First-principles data

NiPtSi (space group P4/nmm) by PBEsol+DMFT => computed bandgap energy 0.0 eV; vs observed: NiPtSi (P-62m): band gap = 0 eV (metallic, no gap)
BaSrCaMg (space group Pm), 2 + 2 superlattice by r2SCAN => heat of formation 0.0 eV atom⁻¹
GeO₃Zr (space group R3m) by PBEsol => computed bandgap energy 3.5 eV
manganosite (MnO) by rigid-ion Morse (force field) (remark: not the ground state) => V/N 11 Å3/atom; vs observed: volume = 10.97 Å³/atom (diffraction)
BiLu₂O₂ (space group I4/mmm) by PBEsol (remark: doubtful) => R at 589 nm 4.595 %, 589 nm refractive index 1.468
NaCl-type HgTe by HSE12s => computed bandgap energy 0.0 eV; vs observed: HgTe (F-43m): band gap = 0 eV (a semimetal, at an unstated temperature)
BaCdBiH (space group P4/nmm) by r2SCAN => heat of formation -0.6 eV atom⁻¹
B₂TiV (space group P2₁/c), 2 + 2 superlattice by MS1 (remark: doubtful: it includes the strain energy of another functional's geometry) => heat of formation -0.8 eV atom⁻¹
MgAlGaSe4 (space group P222), 3 + 3 superlattice by TM (remark: doubtful: it includes the strain energy of another functional's geometry) => heat of formation -0.9 eV atom⁻¹
CoIrTi₈ (space group P4/m), 1 + 1 superlattice by r2SCAN => crystallographic density D_x 6.728 g/cm³, average nearest-neighbor distance ⟨d_NN⟩ 2.622 Å, unit-cell parameter a 7.149 Å, lattice parameter c 3.062 Å, average distance from Co to its 8 nearest neighbors 2.562 Å, average distance from Ir to its 8 nearest neighbors 2.681 Å
MgMnO₈W₂ (space group P1̄), 2 + 2 superlattice by PBEsol+DMFT (remark: not the ground state) => largest persistent d-electron local moment in the paramagnet 4.802 Bohr magnetons, largest instantaneous d-shell moment m_inst 4.824 Bohr magnetons
Co₂FePd₃Pt₂ (space group P4/nmm), 2 + 2 superlattice by MACE-MPA-0 (machine-learned potential) => V/N 14 Å3/atom